When NiAs-type AlAs [P63/mmc] (-1% [0001] uniaxial strain) is calculated with SCAN, the V/N is 17.9 Å3/atom. When unstrained AlAs (F-43m) is measured, the volume is 22.67 Å³/atom (diffraction).
When TiMoRu3Ir3 [P4mm] is calculated with DFT-LDA, the V/N is 13.8 Å3/atom.
We ran HSE06 hybrid DFT on TiTa3Nb4 [P4/mmm] and found that its V/N is 17.9 Å3/atom.
When spinel Si3N4 (+3% isotropic strain within the (111) plane) is calculated with r2SCAN meta-GGA, the V/N is 8.7 Å3/atom. When unstrained Si3N4 (P63/m) is measured, the volume is 10.39 Å³/atom (200 K, diffraction).